| compound | space group | system | functional | remark | result | observed |
|---|---|---|---|---|---|---|
| Hf2 La1 N3 | P6₃mc | - | r2SCAN meta-GGA | - | mass per unit volume 11.15 g/cm^3; ΔE vs. competing phases 75 meV atom⁻¹; cohesive energy per atom 6.94 eV per atom; total density of states (TDOS) at EF 0.25 per eV per atom | - |
| Al1 Ca1 Cl1 O5 Y2 | P4/nmm | - | r2SCAN+rVV10 | - | net magnetization 0.00 μ_B/atom | - |
| wurtzite BeTe | P6₃mc | - | HSE06 hybrid DFT | - | calculated smallest valence-to-conduction band separation at the same k-point 3.54 eV | BeTe (F-43m): smallest direct gap = 4.2 eV |
| La2 N1 Se1 | P4/nmm | (102) surface | r2SCAN meta-GGA | - | WF 2.59 eV | - |
| NaCu3Zr2O6 | P63/mcm | - | the study of doping limits (r2SCAN, against HSE06's band edges) | - | p-type Fermi level limit above Ev 0.29 eV; n-type doping limit below the CBM 1.79 eV | - |
| Re2OsGeAs6 | I4/mmm | (112) surface | RPBE | - | adsorption energy of atomic hydrogen at the GGA-RPBE level -0.08 eV | - |
| Au6 Si16 W9 | I4/mmm | - | r2SCAN meta-GGA | - | modulus of rigidity (G) 126 GPa; elastic modulus (E) 315 GPa | - |
| F6 Zn1 Zr1 | R3̄ | - | r2SCAN meta-GGA | - | mass per unit volume 3.83 g/cm^3; ΔE vs. competing phases 15 meV atom⁻¹; cohesive energy per atom 5.04 eV per atom | - |
| Cu2Ga2Te3Se | C2 | - | HSE06 hybrid DFT | - | calculated smallest valence-to-conduction band separation at the same k-point 1.32 eV; calculated band gap including spin-orbit coupling 1.13 eV | - |
| O33 V1 W11 | P1 | - | r2SCAN meta-GGA | the magnetic order is undecided | highest magnetic moment on any atom 0.66 Bohr magnetons; saturation magnetization 0.01 T; unsigned degree of spin polarisation at EF 19 %; ferromagnetic stabilization energy relative to the lowest competing magnetic order 5 meV per magnetic atom | - |
| Ag1 F1 | Cmcm | - | rev-vdW-DF2 | - | enthalpy of formation -0.98 eV per atom | Ag1 F1 (fluorargyrite): formation enthalpy = -48.9 kcal/mol, or -1.06 eV/atom (298 K) |
| As3 Cu2 Sc1 Zr1 | P6₃mc | - | r2SCAN meta-GGA | - | mass per unit volume 6.33 g/cm^3; ΔE vs. competing phases 13 meV atom⁻¹; cohesive energy per atom 4.59 eV per atom; total density of states (TDOS) at EF 0.16 per eV per atom | - |
| WAlC2 | P63/mmc | - | r2SCAN meta-GGA | - | enthalpy of formation 0.09 eV per atom | - |
| In1 Pt8 Si8 Ti7 | F4̄3m | - | r2SCAN meta-GGA | - | net magnetization 0.00 μ_B/atom | - |
| Cl8 In2 V3 | C2/m | - | r2SCAN+rVV10 | - | calculated band gap 1.78 eV | - |
| Ge2 Sc1 | Cmcm | (010) surface | DFT-LDA | - | E_surf 1.44 J/m2 | - |
| B2 K1 Na2 Pd6 Sr1 | P6/mmm | - | r2SCAN meta-GGA | - | bulk modulus K 63 GPa | - |
| Ir1 Mg1 Os1 V1 | F4̄3m | - | r2SCAN meta-GGA | - | mass per unit volume 13.65 g/cm^3; ΔE vs. competing phases 41 meV atom⁻¹; cohesive energy per atom 5.77 eV per atom; total density of states (TDOS) at EF 0.11 per eV per atom | - |
| CaBi2Se4 | Imma | - | r2SCAN meta-GGA | - | ionisation energy of a hydrogen-like donor 1.8 meV; aB* of a hydrogen-like donor 63.1 Å; effective static dielectric constant seen by a point charge 59.1 | - |
| Al2 Sb4 Sn1 Zn1 | I4̄ | - | HSE06 hybrid DFT | - | calculated smallest valence-to-conduction band separation at the same k-point 1.05 eV; calculated band gap including spin-orbit coupling 0.63 eV | - |
| Mg4 N4 Zr1 | P2/c | - | r2SCAN meta-GGA | - | volume per atom 13.0 Å³/atom | - |
| NaPtGa2 | Pnma | - | HSE06 hybrid DFT | - | calculated band gap 0.00 eV | - |
| C2 Ta1 Zr1 | I4₁/amd | - | r2SCAN meta-GGA | - | mass per unit volume 10.27 g/cm^3; ΔE vs. competing phases 31 meV atom⁻¹; cohesive energy per atom 8.06 eV per atom; total density of states (TDOS) at EF 0.28 per eV per atom | - |
| Cd1 O4 Zn3 | P3m1 | - | r2SCAN meta-GGA | - | mass per unit volume 6.02 g/cm^3; ΔE vs. competing phases 56 meV atom⁻¹ | - |
| Cl1 Gd1 Pd15 Se31 | P1 | pH: 7 | a Pourbaix diagram (r2SCAN+rVV10, with tabulated energies of ions and oxides) | - | Gibbs free energy relative to the stable Pourbaix phases at 1.23 V and pH 7 2.32 eV per atom; fraction of atoms, not counting oxygen and hydrogen, that pass into solution or the gas phase at pH 7 and a potential of 1.23 V 67 %; V(O-containing solid products)/V(parent) at pH 7, E = 1.23 V 0.4 | - |
| B1 Cu1 S2 | P4₁2₁2 | - | r2SCAN+rVV10 | - | enthalpy of formation -0.36 eV per atom | - |
| Cs2S3O10 | C2/c | - | a learned potential, on slabs that it relaxed and DFT didn't | - | mean surface energy γ of the equilibrium morphology (slabs relaxed by ML force field, not by DFT) 0.15 J/m2; area fraction of the dominant facet family in the Wulff shape (MLIP-relaxed slabs, no DFT relaxation) 27 %; flatness of the equilibrium crystal shape from slabs relaxed with a machine-learning potential rather than DFT 1.02; elongation of the Wulff polyhedron based on surface slabs relaxed by a machine-learned force field instead of DFT 1.02; Wulff shape sphericity (MLIP-relaxed slabs, no DFT relaxation) 0.88 | - |
| Cs4NiPtAs4 | Amm2 | - | r2SCAN meta-GGA | - | bulk modulus K 20 GPa | - |
| Pb1 Pt1 Zr1 | F4̄3m | H interstitial defect (Hᵢ) | the study of a defect (r2SCAN+rVV10, against HSE06's band edges) | - | E_form (mid-gap Fermi level, growth conditions favoring the defect) 1.54 eV | - |
| Cu2 Ni1 S8 Sn3 | R3̄m | - | r2SCAN+rVV10 | - | net magnetization 0.00 μ_B/atom | - |
| Li3 Nb1 S4 | I4̄3m | - | r2SCAN+rVV10 | - | net magnetization 0.00 μ_B/atom | - |
| Mn1 O6 Ti2 | P2₁/c | neutral missing O atom (v_O), O-rich regime | r2SCAN meta-GGA | - | formation energy E_f 2.50 eV | - |